1. magnesium metagermanate (MgGeO₃) (space group R32, rhombohedral), using the MgSiO₃ cell parameters: TASK computed E_gap 5.96 eV; vs measured: unstrained MgGeO3 (Pbca): optical gap = 5.68 eV (polycrystal, 295 K, diffuse reflectance)
2. Ta2 Te1 (space group P4/nmm, tetragonal): HSE06+D3(BJ) computed E_gap 0.00 eV
3. Al2 B6 N5 P3 (space group P3m1, trigonal): MS2 computed E_gap 0.53 eV
4. Mn4Fe2Si5Ge (space group Imm2): DFT (PBEsol) computed E_gap 0.00 eV
5. F6 Li1 Rb1 Te1 (space group P312, trigonal): WC computed E_gap 3.96 eV
6. Ge2 W3 Zr1 (space group I4mm, tetragonal): r2SCAN meta-GGA computed E_gap 0.00 eV
7. Ag2AlGaS4 (space group I-4): HSE06 hybrid DFT computed E_gap 2.73 eV
8. Ge1 Ir2 Zn1 (space group P4/mmm, tetragonal): rev-vdW-DF2 computed E_gap 0.00 eV
9. KNaTa2O6 (space group Fm-3m): DFT (PBEsol) computed E_gap 2.15 eV
10. In1 O3 Sc1 (space group Pmn2₁, orthorhombic): GW (G0W0 from r²SCAN) computed E_gap 3.69 eV
11. Mg1 Te4 Zn3 (space group P4̄m2, tetragonal): GW (G0W0 from r²SCAN) computed E_gap 2.65 eV; vs measured: Mg1 Te4 Zn3 (alloy, F-43m): band gap = 2.4 eV (UV-vis-NIR transmittance)
12. Al1 Mg1 Rh2 (space group P4/mmm, tetragonal): HISS computed E_gap 0.00 eV